formula & space group & system & observed & method & remark & result \\
\hline
Si7C & P-43m & - & - & GGA-PBEsol & - & compression modulus 110 GPa \\
NbLaBa$_2$O$_6$ & C2/m & - & volume = 15.61 Å³/atom (300 K, diffraction) & PET-MAD-S 1.6 (machine-learned potential) & - & mean atomic volume 16.2 A^3/atom \\
BiSbSeTe$_2$ & P2/m & 2D slab, 3 layers & - & PBE+D3(BJ) & - & calculated direct band gap 0.302 eV \\
Pd$_6$GeSi$_2$ & P3 & neutral missing Si atom (site 1 of 2), 27-atom cell, from the pure elements & - & GGA-PBE & - & energy of formation 2.62 eV \\
BiSnSbTe$_4$ & R3m & neutral Sb antisite on the Sn site, 28-atom cell & - & r²SCAN+rVV10 & - & calculated widest band gap in the vicinity of the Fermi level 0.298 eV; calculated HOMO-LUMO gap 0.000 eV \\
MoW & Cmmm & (100)-oriented surface, 7.9 Å film & - & GGA-PBEsol & - & mean density of states in a window of roughly ±0.2 eV centred on E$_F$ 1.337 states/eV per atom \\
ZrHf$_2$Se$_6$ & P$\bar{3}$m1 & neutral Hf antisite on the Zr site, 36-atom cell, from the pure elements & - & PBE+D3(BJ) & - & energy of formation 0.02 eV \\
W$_3$Se$_4$S$_2$ & - & 2D slab & - & LDA & - & mean nearest-neighbour (NN) spacing 2.443 angstrom; out-of-plane distance between the outermost atoms 3.431 angstrom; a 5.558 angstrom; average distance from Se to its 3 nearest neighbors 2.517 angstrom; average distance from S to its 3 nearest neighbors 2.385 angstrom \\
ReMoS$_4$ & Pmma & 2D slab, 2 layers & - & PBE+D3(BJ) & - & mean density of states in a window of roughly ±0.2 eV centred on E$_F$ 0.465 states/eV per atom \\
Mg$_3$NH$_3$ & Pm$\bar{3}$m & neutral missing Mg atom, 56-atom cell & - & GGA-PBEsol & doubtful: the moment doesn't fit the electron count, so bands are partly filled on this k-mesh & net μ$_{spin}$ per cell 1.347 Bohr magnetons; maximum spin magnetic moment on a single atom 0.197 Bohr magnetons \\
Cu$_3$Co & C2/c & - & - & MEAM (force field) & without LO-TO splitting & maximum zone-center phonon frequency (no LO-TO splitting) 245 1/cm \\
GeSi$_2$N$_4$ & P2$_1$/m & Bi-for-Si substitution (site 1 of 2), 1 in 8 & - & GGA-PBE & - & calculated widest band gap in the vicinity of the Fermi level 1.098 eV; calculated HOMO-LUMO gap 0.000 eV \\
ZrYCl$_2$ & R3m & - & - & optB88-vdW & doubtful: it includes the strain energy of another functional's geometry & E$_{form}$ -1.54 eV per atom \\
Ge$_3$C$_2$ & Cm & - & - & PET-OMat-S (machine-learned potential) & - & E$_{form}$ 0.59 eV per atom \\
half-Heusler CdLiAs & - & (110)-oriented surface, 4.5 Å film & - & PBEsol+D3(BJ) & doubtful: it includes the strain energy of another functional's geometry & surface energy γ 0.78 J/m2 \\
PtPdGeSi & Pmn2$_1$ & (100)-oriented surface, 7.1 Å film & - & GGA-PBE & - & mean density of states in a window of roughly ±0.2 eV centred on E$_F$ 0.391 states/eV per atom \\